According to HSE06, BiO(AsO₄) (space group No. 15) has a calculated energy gap of 2.39 eV. According to r2SCAN, YScGa₃ (space group No. 63) has a calculated energy gap of 0.00 eV. According to HSE06+D3, RbGaAl₂As₂Te₂ (space group No. 119) has a calculated energy gap of 1.76 eV. According to GW (G₀W₀@HSE06), Ag2HgSnTe2Se2 (space group C2) (start: HSE06) has a calculated energy gap of 0.57 eV. At the HSE06 level, Ag₄PbBi₂CdCr₁₆O₅₆ (space group No. 79) shows a calculated energy gap of 1.69 eV. At the DD-r2SCANH with spin-orbit coupling level, ZrSnS₃ (space group No. 62) shows a calculated energy gap of 1.70 eV. When it is measured, the band gap is 1.16 eV (powder, optical measurement). At the r2SCAN level, ZrTa₂Al₂C₂ (space group No. 166) shows a calculated energy gap of 0.00 eV. At the HSE06 level, NaCaScSe₃ (space group No. 12) shows a calculated energy gap of 2.44 eV. According to HSE06, SnGe6Si (space group I-42m) has a calculated energy gap of 0.51 eV. At the optB88-vdW level, InTh5Te4 (space group Pmma) shows a calculated energy gap of 0.00 eV. At the r2SCAN level, Hf₂AgN (space group No. 63) shows a calculated energy gap of 0.00 eV. At the HSE06 level, SrLu2O4 (space group Pnma) shows a calculated energy gap of 5.30 eV. At the r2SCAN level, TiPd₄In₃ (space group No. 59) shows a calculated energy gap of 0.00 eV. At the HSEsol level, CF-type CaAl₂O₄ shows a calculated energy gap of 6.69 eV. According to HSE06 with spin-orbit coupling, Te₂S (space group No. 5) has a calculated energy gap of 0.99 eV. According to HSE06, Ba₄In₃TcO₁₂ (space group No. 229) has a calculated energy gap of 0.92 eV. At the HSE06 level, Mg₅ZnO₆ (space group No. 12) shows a calculated energy gap of 5.51 eV. According to HSE06, ZnGeAs₂ (space group No. 26) has a calculated energy gap of 0.40 eV. As measured, ZnGeAs2 (chalcopyrite, I-42d) has a band gap of 1.16 eV. According to HSE06, Zr₂TiGeO₈ (space group No. 121) has a calculated energy gap of 3.97 eV. At the HSE06 level, Ge7Se12F4 (space group P-4) shows a calculated energy gap of 2.67 eV. At the HSE06 level, Bi₄Sb₂Te₃ (space group No. 164) shows a calculated energy gap of 0.00 eV. At the HSE06 level, Cr₂Ge₃O₁₂ (space group No. 82) shows a calculated energy gap of 4.29 eV. According to DD-RSH-CAM with spin-orbit coupling, GeS₂ (space group No. 122) has a calculated energy gap of 7.89 eV. Experimentally, GeS2 (phase not stated) has a band gap of 3.4 eV. At the HSE06 level, Bi5Nb2O12 (space group C2/m) shows a calculated energy gap of 1.62 eV. At the HSE06 level, CaAg₂SiO₄ (space group No. 198) shows a calculated energy gap of 1.86 eV. According to r2SCAN+rVV10, AlSb (space group No. 55) has a calculated energy gap of 1.27 eV. In experiments on AlSb (sphalerite, F-43m), the band gap is 1.6 eV (298 K). According to evGW0, CdI2-type HfS₂ has a calculated energy gap of 2.45 eV. In experiments on it, the band gap is 2.01 eV (CdI2-type layered hexagonal, single crystal, 300 K, optical absorption). At the HSE06 level, Al₃RuO₆ (space group No. 5) shows a calculated energy gap of 1.84 eV. According to HSE06, MoTe6O6F30 (space group P-1) has a calculated energy gap of 4.31 eV. According to r2SCANh, Cu₂₃ZnAs₇PoS₃₂ (space group No. 8) has a calculated energy gap of 0.87 eV. According to r2SCAN+U, Sm₂AlCrO₆ (space group No. 14) (remark: 4f levels left out) has a calculated energy gap of 3.68 eV. According to HSE06, Cu₃PaSe₄ (space group No. 215) has a calculated energy gap of 1.27 eV.